fcc Ar (space group Fm-3m) / LDA / electron effective mass: 0.60 m₀; vs observed: electron mass 0.45 m_e (solid, from Wannier series of methyl iodide impurity, impurity absorption spectra)
trigonal Yb₂O₂S (space group No. 164), P = 6 GPa / HSE (remark: doubtful) / electron effective mass: 0.61 m₀
cubic CaGeSe₂ (space group No. 227) / LDA / electron effective mass: 0.26 m₀
V2Se3SH2 (space group Cm) / LDA (remark: doubtful) / electron effective mass: 0.86 m₀
orthorhombic Cs₄Cu₂PBi (space group No. 38) / WC / electron effective mass: 0.25 m₀
hexagonal TiSiC₂ (space group No. 186), under uniaxial strain of +1.5% in the [11-20] direction / r²SCAN / electron effective mass: 0.69 m₀
orthorhombic SnLiNO (space group No. 59), keeping the LiTiNO lattice / GGA-PBEsol / electron effective mass: 0.33 m₀
C28H22O2S4 (space group P21/c), at 0.5 GPa / r2SCAN+D3(BJ) (remark: doubtful: two programs disagree under rVV10) / electron effective mass: 2.61 m₀
CsScH2P2O8 (space group P21/c), +1.5% uniaxial strain along [100] / r2SCAN+D3(BJ) (remark: doubtful) / electron effective mass: 9.04 m₀
tetragonal Na₄SeO₅ (space group No. 79) / HSE / electron effective mass: 0.51 m₀
rhombohedral GeSb₂S₄ (space group No. 160) / r2SCAN+rVV10 (remark: doubtful: the gap is so narrow that the bands may be inverted) / electron effective mass: 0.28 m₀
tetragonal strontium molybdenum selenide SrMoSe₄ (space group No. 141) / GGA-PBEsol / electron effective mass: 0.40 m₀
hexagonal magnesium cadmium zinc selenide MgCdZnSe₃ (space group No. 186), P = 3 GPa / GGA-PBEsol / electron effective mass: 0.11 m₀
hexagonal molybdenum selenide MoSe₂ (space group No. 187) / HSE06+D3 / electron effective mass: 0.55 m₀; vs observed: MoSe2 (1H monolayer, P63/mmc): electron mass 0.8 m_e (monolayer, temperature dependence of Shubnikov-de Haas oscillation amplitude)
α-CF₄ (space group No. 15), P = 1 GPa / rVV10 / electron effective mass: 0.66 m₀
monoclinic Al₂Au₂SeS₃ (space group No. 5), keeping the Ag₂Al₂SeS₃ lattice / HSE / electron effective mass: 0.33 m₀